Simulation summary

crystal; space group; system; theory; remark; result; measured
orthorhombic SrAg2GeS4; I222; -; PBEsol; -; enthalpy of formation -0.77 eV atom⁻¹; -
rhombohedral Y2PTe; R-3m; -; PBEsol; -; "orientation-averaged ρλ product 19.74 10⁻¹⁶ Ω m²; bulk resistivity × MFP, basal plane 15.59 10⁻¹⁶ Ω m²; (ρλ)_c 42.20 10⁻¹⁶ Ω m²; Voigt-Reuss-Hill Poisson ratio ν_VRH 0.240; polycrystalline longitudinal sound velocity 5.089 km s⁻¹; vt (polycrystal) 2.978 km s⁻¹"; -
tetragonal BeCdO2; I-42d; P = 1.5 GPa; r2SCAN; -; mean atomic volume 10.3 A^3/atom; -
cubic CaCl2; Fm-3m; -; rVV10; -; mean atomic volume 25.0 A^3/atom; CaCl2 (Pnnm): volume = 28.09 Å³/atom (diffraction)
rhombohedral ordered In0.5Al0.5P0.5As0.5; R3m; +3% biaxial strain parallel to (0001), zero out-of-plane strain; DD-PBE0; -; theoretical VBM–CBM gap 1.28 eV; -
tetragonal Fe6GaGe; P4/mmm; -; MACE-MPA-0 (machine-learned potential); without LO-TO splitting; highest Γ-point phonon frequency 243 1/cm; -
hexagonal RbTaSe2; P-6m2; -; r2SCAN; -; theoretical VBM–CBM gap 0.72 eV; -
monoclinic ordered Sn0.5Ge0.5O; Pc; -; DD-PBE0; -; theoretical VBM–CBM gap 2.71 eV; -
monoclinic ScPdAu4; C2/m; -; r2SCAN; -; bulk resistivity at room temperature 17.3 micro-ohm cm; -
monoclinic ordered CsK0.5Rb0.5AuP; Pm; P = 2 GPa; HSE06; -; "cell length a 6.241 Å; lattice parameter b 6.240 Å; unit-cell parameter c 6.549 Å; crystallographic density Dx 5.786 g/cc; mean nearest-neighbour distance 2.918 Å; distance from phosphorus to the closest atom in its first coordination shell 2.396 Å"; -
orthorhombic V2HfWS8; Pmm2; -; PBEsol; -; magnetic moment per atom 0.11 μ_B/atom; -
LaLuNb2O8; Cm; -; PBEsol; doubtful; electron band mass 1.46 m_e; -
cubic Sr2LaNbO6; Fm-3m; -; r2SCAN; -; energy relative to the R-3 phase 126.7 meV atom⁻¹; -
tetragonal SrTiO3; I4/mcm; -; PBEsol; -; mean atomic volume 11.8 A^3/atom; volume = 11.84 Å³/atom (diffraction)
monoclinic Ta5Cr; C2/m; uniaxially strained by -1% along [001]; HSEsol; -; "density of states within about 0.2 eV of the Fermi energy 0.865 states/eV per atom; energy difference ΔE with respect to the unstrained lattice 1.096 meV atom⁻¹; uniaxial stress (+ tensile, − compressive) -1.867 GPa"; -
monoclinic HfWMo2Se8; C2; -; r²SCAN+rVV10; -; average nearest-neighbor distance at the 3-coordinate Se site 2.566 Å; -
AgIrS2; R-3m; on the lattice of NaIrS2; r2SCAN; -; theoretical direct band gap 0.742 eV; -
tetragonal WPtNi2; I-4m2; -; PET-OMat-S (machine-learned potential); -; "C44 114.6 GPa; Voigt-Reuss-Hill Poisson ratio ν_VRH 0.353; polycrystalline longitudinal sound velocity 4.798 km s⁻¹; vt (polycrystal) 2.285 km s⁻¹; θD from elastic constants 324.4 K"; -
hexagonal CsIrSe2; P6_3/mmc; -; B3LYP; -; theoretical direct band gap 2.389 eV; -
monoclinic ordered KAl0.5Ga0.5S2; C2; -; AK13; -; "mean clamped-ion dielectric constant 2.987; static refractive index n(0) averaged over directions 1.728"; -
tetragonal Mo2CuAl5; P4/mmm; -; HSE06; doubtful: it includes the strain energy of another functional's geometry; enthalpy of formation -0.33 eV atom⁻¹; -
tetragonal W8Al3C; P422; -; PET-OMat-S (machine-learned potential); without LO-TO splitting; highest Γ-point phonon frequency 562 1/cm; -
monoclinic ordered Al0.5Ga0.5VO4; C2/m; -; PET-OMAD-S (machine-learned potential); -; "G_Hill 63.52 GPa; Hill Young's modulus EH 159.1 GPa; maximum zone-centre vibrational frequency of the computational cell 958.4 1/cm; Voigt-Reuss-Hill Poisson ratio ν_VRH 0.252; polycrystalline longitudinal sound velocity 6.873 km s⁻¹; vt (polycrystal) 3.957 km s⁻¹"; -
rhombohedral BTe; R-3m; -; r²SCAN+D3(BJ); doubtful: two programs disagree under rVV10; c-axis lattice thermal conductivity at room temperature 2.756 W/(m·K); -